DFT results

| compound | space group | functional | shear modulus [GPa] | Young's modulus [GPa] | Poisson ratio | density [g/cm³] | hydrostatic bulk modulus [GPa] | universal anisotropy index | measured |
|---|---|---|---|---|---|---|---|---|---|
| ZrTi2Ni2Pd2As4 | Pm, no. 6 | r²SCAN | 60.5 | 159 | 0.31 | 7.62 | 141 | 0.17 | - |
| Ti5GeSb2 | I4/mcm | r²SCAN | 70.5 | 179 | 0.27 | 6.57 | 129 | 0.22 | - |
| Sc5Zn4Al | P4/mmm | r²SCAN | 49.9 | 125 | 0.25 | 4.58 | 82.5 | 1.8 | - |
| ordered Mg0.5Zn0.5TiO3 | C2/c, no. 15 | r²SCAN | 49.1 | 129 | 0.31 | 4.05 | 110 | 0.84 | - |
| K3HoSi2O7 | P63/mcm | r²SCAN | 52.2 | 133 | 0.27 | 3.75 | 98.2 | 0.02 | - |
| MoAl12 | Im-3, no. 204 | r²SCAN | 64.4 | 158 | 0.23 | 3.26 | 96.1 | 0.00 | density 3.28 g/cm³ (pycnometric) |
| Cu2HgGeTe3S | Cm | r2SCAN+rVV10 | 23.2 | 61.5 | 0.33 | 6.54 | 58.5 | 0.86 | - |
| ZrTi2Ni3PdAs4 | Pm | r²SCAN | 64.7 | 169 | 0.31 | 7.43 | 144 | 0.13 | - |
| Pr3Zn11 | Immm, no. 71 | r²SCAN | 37.0 | 95.6 | 0.29 | 7.24 | 76.1 | 0.62 | - |
| Ca3ZnCoO6 | C2/c, no. 15 | r2SCAN+U | 69.9 | 179 | 0.28 | 4.53 | 138 | 0.40 | - |
| Ti2P | Pnma | r²SCAN | 92.8 | 234 | 0.26 | 4.77 | 162 | 0.40 | Ti2P (phase not stated): density 4.67 g/cm³ (X-ray) |
| Ti4Fe5Al | P4/mmm, no. 123 | r²SCAN | 117 | 295 | 0.26 | 6.65 | 205 | 0.28 | - |
| BaZrV2O8 | C2/m | r²SCAN | 26.5 | 67.5 | 0.27 | 3.85 | 38.5 | 1.8 | - |
| PtSi | P6_3/mmc, no. 194 | r²SCAN | 63.2 | 171 | 0.36 | 11.7 | 195 | 2.0 | PtSi (MnP type, Pnma): density 12.394 g/cm³ (X-ray density) |
| AuSbTe4 | C2/m, no. 12 | r2SCAN+rVV10 | 14.7 | 38.1 | 0.30 | 7.46 | 27.1 | 1.2 | - |
| YMgRhIn3 | Pmma, no. 51 | r²SCAN | 39.2 | 101 | 0.29 | 7.16 | 80.5 | 1.2 | - |
| DyPdGa2 | Cmcm, no. 63 | r²SCAN | 55.2 | 142 | 0.28 | 9.32 | 108 | 0.45 | - |
| Ti6GaGe | P-6m2 | r²SCAN | 33.6 | 92.8 | 0.38 | 5.56 | 131 | 6.7 | - |
| ScMoN2 | R-3m | r²SCAN | 170 | 417 | 0.23 | 6.65 | 255 | 0.55 | - |
| Fe2NiCu | Pmmm, no. 47 | r²SCAN | 78.1 | 205 | 0.31 | 8.49 | 180 | 2.3 | - |
| Li4SrN2 | I4_1/amd, no. 141 | r²SCAN | 30.5 | 77.6 | 0.27 | 2.46 | 56.8 | 1.5 | - |
| PuOsB2 | Pnma, no. 62 | r²SCAN | 135 | 336 | 0.24 | 15.1 | 218 | 0.12 | - |
| Sr2CuRuO6 | Cm, no. 8 | r²SCAN | 51.9 | 139 | 0.34 | 6.08 | 147 | 1.1 | - |
| MoO2Te | P-1, no. 2 | r2SCAN+U | 32.3 | 89.1 | 0.38 | 6.90 | 105 | 3.3 | - |
| Hf3TaRu4 | P4/mmm | r²SCAN | 95.1 | 250 | 0.31 | 14.1 | 222 | 0.07 | - |
| YCuIn | P-62m, no. 189 | r²SCAN | 48.0 | 121 | 0.26 | 7.07 | 83.0 | 0.91 | - |
| Ti6Al2O | P-3m1, no. 164 | r²SCAN | 42.7 | 116 | 0.36 | 4.39 | 140 | 8.9 | - |
| Ag2SO3 | P2_1/c, no. 14 | r²SCAN | 12.9 | 35.9 | 0.39 | 5.59 | 52.4 | 0.76 | density 5.4 g/cm³ |
| TiNb2Mn3 | P4/mmm, no. 123 | r²SCAN | 87.6 | 229 | 0.31 | 7.96 | 201 | 1.0 | - |
| beta-Ag2Te | P2_1/c, no. 14 | r²SCAN | 15.5 | 42.7 | 0.38 | 8.24 | 55.7 | 0.47 | density 8.405 g/cm³ (hessite, III, monoclinic, 298 K, X-ray density), bulk modulus 66.48 GPa (monoclinic beta-Ag2Te, powder, 300 K, high-pressure XRD) |
| AuIn2 | Fm-3m, no. 225 | r²SCAN | 21.9 | 59.2 | 0.35 | 9.99 | 67.7 | 0.12 | density 10.3 g/cm³ |
| CaLaMgAl2Si3O12(OH) | P21/m | r²SCAN | 80.5 | 201 | 0.25 | 3.93 | 132 | 0.26 | - |